When BN (hexagonal (layered), P63/mmc) is measured, the smallest direct gap is 6.42 eV (film, 300 K, photocurrent excitation spectroscopy).
Task: estimate the HSEsol result for BN (#194).
Answer: computed direct band gap 4.859 eV

Task: estimate the vdW-DF-cx result for InGaAl₄N₆ (Cm, #8) (ε_biax = +1.6% in the (100) plane).
Answer: computed direct band gap 2.537 eV

Q: What does hybrid DFT (HSE06) give for Pb₃SSeTe (No. 156)?
A: The computed direct band gap is 0.876 eV.

In experiments on TiO2 (anatase, I41/amd), the smallest direct gap is 3.98 eV (experiment quoted from earlier work).
Q: What does DFT (PBE) give for TiO<sub>2</sub> (#227)?
A: The computed direct band gap is 3.345 eV.

Experimentally, LiBr (Fm-3m) has an optical gap of 7.2 eV (lowest absorption peak).
Q: What does GW (G₀W₀@PBE) give for rock-salt LiBr (Fm-3m)?
A: The computed direct band gap is 7.266 eV.

Experimentally, SnO2 (rutile, P42/mnm) has a band gap of 3.8 eV (powder, UV-vis-NIR diffuse reflectance).
Task: estimate the rSCAN result for cubic SnO<sub>2</sub> (#205).
Answer: computed direct band gap 1.591 eV

Task: estimate the hybrid DFT (HSE06) result for a sheet of CoNbS4 (+1.5% uniaxial strain along a shortest lattice vector, other dimensions held) (remark: doubtful: the step to a band edge, which was taken from another method's bands, may not hold here).
Answer: computed direct band gap 1.200 eV

When GaP (P63mc) is measured, the band gap is 2.19 eV (nanostructure, film, 10 K, photoluminescence excitation).
Q: What does DFT (PBEsol) give for wurtzite GaP (P63mc)?
A: The computed direct band gap is 1.297 eV.

As measured, Zn0.75Mg0.25S (alloy, P63mc) has a band gap of 3.95 eV (film, 300 K, optical transmission).
Task: estimate the SCAN result for MgZn<sub>3</sub>S<sub>4</sub> (#156) (on the lattice of CdZn3S4).
Answer: computed direct band gap 2.771 eV

Q: What does PBEsol0 give for Al<sub>2</sub>AsSb (#156) (+1% uniaxial strain along [1-100])?
A: The computed direct band gap is 1.679 eV.

Q: What does DFT (PBE) give for Zn<sub>5</sub>S<sub>3</sub>SeTe (#160)?
A: The computed direct band gap is 0.228 eV.

Q: What does TASK give for Sc<sub>2</sub>Ge<sub>2</sub>Te<sub>5</sub> (#164)?
A: The computed direct band gap is 0.778 eV.